monoclinic Ca-Mg-Cu compound CaMg6Cu6 in No. 12, neutral copper vacancy defect (site 1 of 2), supercell of 26 atoms by SG4 → D(E) averaged from about 0.4 eV below to about 0.4 eV above E_F 0.414 states/eV per atom
monoclinic Ga3In5Se4Te4 in No. 8, atomically thin sheet, 1-layer-thick film by r²SCAN+D3(BJ)-ATM (remark: doubtful) → E_vac − E_CBM 4.17 eV
trigonal barium platinum antimonide Ba6PtSb2 in No. 157, lead incorporated on the antimony sublattice, 1 out of 6 by DFT (r2SCAN) → substitution energy 1.04 eV
Pd3Zn2O8 in C2/m by r²SCAN+rVV10 → calculated electronic band gap 1.26 eV
(311) antifluorite Li2O surface, film thickness 5.5 Å by hybrid DFT (HSE06) → average nearest-neighbour interatomic distance 1.765 angstrom, height difference between the highest and lowest nuclei in the film 4.606 angstrom, separation of the closest pair of atoms 1.680 angstrom
(001) tetragonal AgCl2Cs surface, film thickness 9.7 Å by hybrid DFT (HSE06) → calculated minimum direct band gap 4.094 eV
tetragonal Mo-Co-Ni compound Mo2CoNi in No. 139, neutral molybdenum vacancy defect, supercell of 32 atoms by DFT (r2SCAN) → avg. 1NN radial relaxation around the defect (+ outward, − inward) -0.036 angstrom, largest atomic shift in the host crystal 0.086 angstrom
(100) tetragonal hafnium cobalt germanide HfCo4Ge6 surface in No. 121, film thickness 9.2 Å by r²SCAN+rVV10 → D(E) averaged from about 0.2 eV below to about 0.2 eV above E_F 0.610 states/eV per atom
TaVPd2 in P4mm by LAK → spin polarization ratio near the Fermi energy 29.90 %, maximum local spin moment 0.939 Bohr magnetons
tetragonal Fe-Ni-Cu compound Fe2Ni9Cu in No. 123, neutral antisite copper on the iron sublattice, supercell of 48 atoms by DFT-PBEsol → D(E) averaged from about 0.4 eV below to about 0.4 eV above E_F 0.990 states/eV per atom, spin polarization ratio near the Fermi energy -51.23 %, net magnetic moment of the simulation cell (spin only) 39.99 Bohr magnetons, maximum local spin moment 2.792 Bohr magnetons
rock-salt NbC in Fm-3m, Sc substituting for Nb, 1 in 16 by hybrid DFT (HSE06) → D(E) averaged from about 0.4 eV below to about 0.4 eV above E_F 0.306 states/eV per atom
(100) orthorhombic Ti-Mo-Ga compound Ti3MoGa2 surface in No. 65, film thickness 6.4 Å by DFT-PBEsol → surface energy σ 2.32 J m-2
CsCl-type AsNp, neutral neptunium vacancy defect, supercell of 32 atoms by DFT-PBEsol → D(E) averaged from about 0.4 eV below to about 0.4 eV above E_F 2.377 states/eV per atom, spin polarization ratio near the Fermi energy 89.15 %, net magnetic moment of the simulation cell (spin only) 55.99 Bohr magnetons, maximum local spin moment 3.419 Bohr magnetons
(100) orthorhombic Cu2Se3Si surface in No. 36, film thickness 11.5 Å by DFT (r2SCAN) → calculated minimum direct band gap 1.387 eV
Hf4NiGe4 in C2/m, W substituting for Hf (14-fold site), 1 in 12 by DFT-PBEsol → substitution energy 2.23 eV
(11-20) hexagonal barium hafnium arsenide BaHfAs2 surface in No. 194, film thickness 10.0 Å by DFT (LDA) → D(E) averaged from about 0.2 eV below to about 0.2 eV above E_F 0.267 states/eV per atom
orthorhombic Cd4SSeTe2 in No. 47 by DFT (LDA) → D(E) averaged from about 0.4 eV below to about 0.4 eV above E_F 0.374 states/eV per atom
(100) tetragonal yttrium aluminum oxide Y4Al2O surface in No. 139, film thickness 4.5 Å by DFT (LDA) → vacuum work function 2.96 eV
(11-20) trigonal thallium cobalt bismuth chloride TlCoBiCl6 surface in No. 149, film thickness 6.7 Å by DFT (r2SCAN) → maximum local spin moment 2.541 Bohr magnetons
Ca2CdO3 in Immm, (001) surface, 5.0 Å film by hybrid DFT (HSE06) → average nearest-neighbour interatomic distance 2.311 angstrom, height difference between the highest and lowest nuclei in the film 3.192 angstrom, separation of the closest pair of atoms 2.298 angstrom
(100) tetragonal Fe-Co-Ga compound FeCoGa surface in No. 107, film thickness 4.3 Å by HSE12s → calculated electronic band gap 0.00 eV
(11-20) rhombohedral magnesium cadmium selenide MgCdSe2 surface in No. 166, film thickness 7.9 Å by DFT (r2SCAN) → average nearest-neighbour interatomic distance 2.596 angstrom, height difference between the highest and lowest nuclei in the film 6.239 angstrom, separation of the closest pair of atoms 2.541 angstrom
cubic platinum selenide PtSe2 in No. 205 by DFT-PBEsol → volume per atom 19.3 Å3/atom; vs experiment: PtSe2 (P-3m1): volume 20.18 Å³/atom (diffraction)
(110) cubic francium nickel chloride Fr2NiCl6 surface in No. 225, film thickness 3.6 Å by EV93 → ionization potential 6.17 eV
rhombohedral lanthanum iridium arsenide LaIrAs2 in No. 166 by DFT-PBEsol → bulk elastic modulus 126 GPa
hexagonal PSb2Sc6 in No. 189, neutral scandium self-interstitial, supercell of 27 atoms by HSEsol → D(E) averaged from about 0.4 eV below to about 0.4 eV above E_F 0.636 states/eV per atom
Li2AuSn2 in I41/amd, (001) surface, 9.8 Å film by hybrid DFT (HSE06) (remark: doubtful) → D(E) averaged from about 0.2 eV below to about 0.2 eV above E_F 0.406 states/eV per atom
monoclinic AsS2Sb2 in No. 12 by r²SCAN+rVV10 → calculated largest gap near E_F 0.353 eV, calculated occupied-unoccupied gap 0.353 eV
(100) orthorhombic tantalum tin selenide Ta2SnSe4 surface in No. 44, film thickness 8.5 Å by hybrid DFT (HSE06) → calculated electronic band gap 0.00 eV
orthorhombic Ti-Hf compound Ti3Hf in No. 63 by DFT-PBEsol → volume per atom 17.9 Å3/atom
tetragonal Ni-Fe compound Ni3Fe in No. 129, palladium incorporated on the nickel sublattice (site 1 of 3), 16.7% Pd doping by PBEsol+DMFT → largest persistent d-electron local moment in the paramagnet 2.184 Bohr magnetons, max. d-shell μ_inst 2.600 Bohr magnetons
tetragonal Hg5S2Te3 in No. 119 by DFT-PBEsol → heat of formation -0.14 eV atom⁻¹